PET-OMat-S (machine-learned potential) predicts that neutral antisite Ru on the Cu sublattice in RuCuAl (Fmmm, orthorhombic) (24-atom supercell, referenced to the pure elements) has an energy of formation of 0.29 eV. PBE predicts that a (10-10)-oriented film of ZnTe (~11 Å thick, outermost Te replaced by O) has an ionization energy of 5.00 eV. r²SCAN predicts that ordered Si0.625Ge0.375 (Cm, monoclinic) has a crystal density of 3.401 g/cc, a mean nearest-neighbour distance of 2.363 Å, an a of 14.06 Å, a length of lattice vector b of 3.903 Å, a lattice parameter c of 6.428 Å and a conventional-cell β of 97.08 degrees. PBE gives the neutral O vacancy in quartz (SiO2) (P3221, trigonal) (supercell of 27 atoms) a mean radial shift ⟨Δr⟩ of the defect's first neighbours (negative if inward) of -0.327 Å and a max. displacement of host atoms of 0.662 Å. PBEsol gives the Ni2GaBi(010) surface (Pmc21, orthorhombic) (film 18.0 angstroms in thickness) a work function φ of 4.29 eV. PBEsol predicts that the LiSn2As2(11-20) surface (R-3m, rhombohedral) (film 8.0 angstroms in thickness) has a work function φ of 4.10 eV. r²SCAN predicts that ZrHf2TaNbN5 (Imm2, orthorhombic) has a density of states within about 0.4 eV of the Fermi energy of 0.370 states/eV per atom. As measured, WSSe (alloy, P63/mmc) has an optical gap of 1.77 eV (1 layer, micro-photoluminescence peak). r2SCAN+rVV10 predicts that WSSe (Cm, monoclinic) has a calculated smallest valence-to-conduction band gap at the same k-point of 1.804 eV. HSE06@PBE gives neutral antisite Ge on the Sn sublattice in ordered Sn0.25Si0.25Ge0.5 (I-42d, tetragonal) (32-atom supercell at -3% (001) epitaxial strain) a calculated widest band gap in the vicinity of the Fermi level of 0.640 eV and a calculated energy separation between the highest filled and lowest empty states of 0.640 eV. PET-OMat-S (machine-learned potential) predicts that ordered ZnGeAs1.5P0.5 (C2, monoclinic) has a formation energy from the elements of -0.17 eV per atom. MACE-MPA-0 (machine-learned potential) predicts that the NbRu2Al(110) surface (P4/mmm, tetragonal) (film 6.6 angstroms in thickness) has a surface energy σ of 2.10 J m⁻². SevenNet-0 (machine-learned potential) gives the GeSiC(010) surface (C2/m, monoclinic) (film 3.4 angstroms in thickness) a surface energy σ of 0.52 J m⁻². PBEsol gives the neutral O vacancy (next to 3 Mg and 1 Zn) in MgCaZnO3 (P3m1, trigonal) (supercell of 24 atoms) a calculated widest band gap in the vicinity of the Fermi level of 1.153 eV and a calculated energy separation between the highest filled and lowest empty states of 1.153 eV. PBE predicts that the (100) surface of Al2NP (P-4m2) (5.3 Å film) has an ionization energy of 4.64 eV. LDA gives an I atom occupying a Se lattice site (site 1 of 3) in a sheet of HfSSe (sublattice concentration 1/9) an a of 3.621 Å, a length of lattice vector b of 18.83 Å, a thickness t measured between outermost atomic centres of 3.515 Å, a mean distance between the dopant and its 3 nearest neighbours of 2.953 Å and a relative variation of the area per atom of -0.155 %. PBEsol gives an I atom occupying a Se lattice site in Tl3VSe4 (I-43m, cubic) (sublattice concentration 1/16) a M_tot per cell of 0.999 Bohr magnetons and a maximum local spin moment of 0.869 Bohr magnetons. PBEsol+D3 gives the neutral S vacancy in Al2CS (R3m, rhombohedral) (28-atom supercell, -2% in-plane biaxial strain, (0001)-oriented in the ordered crystal's frame) a calculated widest band gap in the vicinity of the Fermi level of 0.831 eV and a calculated energy separation between the highest filled and lowest empty states of 0.831 eV. PBE predicts that the neutral O vacancy (next to 1 Al) in ordered InGa0.5Al0.5O3 (P-6m2, hexagonal) (30-atom supercell, referenced to the pure elements) has an energy of formation of 4.44 eV. PBEsol gives ordered Si0.5Ge0.5 (Cc, monoclinic) an a of 11.74 Å, a length of lattice vector b of 6.775 Å, a lattice parameter c of 6.462 Å and a conventional-cell β of 90.03 degrees. PBE predicts that an ultrathin sheet of ordered WS1.5Se0.5 (Cm, monoclinic) (2-layer) (remark: doubtful) has an electron effective mass of 0.46 m_e. PBE gives Ge substituting for P (next to 1 Al and 3 In) in In3AlP2As2 (R3m) (12.5% Ge) (remark: doubtful: the moment doesn't fit the electron count, so bands are partly filled on this k-mesh) a M_tot per cell of 0.555 Bohr magnetons and a maximum local spin moment of 0.068 Bohr magnetons. WC gives the TiNbRu4Al2(10-10) surface (R-3m, rhombohedral) (film 6.2 angstroms in thickness) a work function φ of 4.00 eV. PBEsol predicts that As substituting for Sn in Nb2CSn MAX phase (P63/mmc) (1 in 8) has a density of states within about 0.4 eV of the Fermi energy of 0.473 states/eV per atom. MS2 gives the neutral Ru vacancy in RuNiSi2 (Pmn21, orthorhombic) (32-atom supercell, referenced to the pure elements) (remark: doubtful: it includes the strain energy of another functional's geometry) an energy of formation of 3.18 eV. PBE+D3 gives an ultrathin sheet of GaAlO3 (R3m, rhombohedral) (number of layers: 1) (remark: doubtful) an ionization energy of 8.39 eV. RPBE gives an ultrathin sheet of NbVS2Se2 (remark: doubtful) a magnetization M of 0.24 μB per atom. PBE predicts that RuFe2 (Fmmm, orthorhombic) has a magnetization M of 1.92 μB per atom. In experiments on bulk HfO2 (monoclinic, P21/c), the smallest direct gap is 5.61 eV (powder, 300 K, diffuse reflectance). HSE06@PBE gives the rutile HfO2(001) surface (P42/mnm, tetragonal) (film 11.2 angstroms in thickness) a calculated smallest valence-to-conduction band gap at the same k-point of 5.114 eV. rev-vdW-DF2 predicts that ordered Hf0.5Zr0.5Sn2S4Se2 (Cm, monoclinic) (remark: doubtful) has an electron effective mass of 0.49 m_e. PBE gives a sheet of MoSe2 an E_vac − E_CBM of 3.89 eV. WC predicts that a Cu atom occupying a Ni lattice site (site 1 of 3) in FeNi5O6 (C2/m, monoclinic) (sublattice concentration 1/10) (remark: not the ground state; doubtful: it includes the strain energy of another functional's geometry) has a substitution energy E_sub of -0.08 eV. AM05 gives Al4PAs2Sb (R3m) (remark: doubtful: it includes the strain energy of another functional's geometry) a formation energy from the elements of -0.33 eV per atom.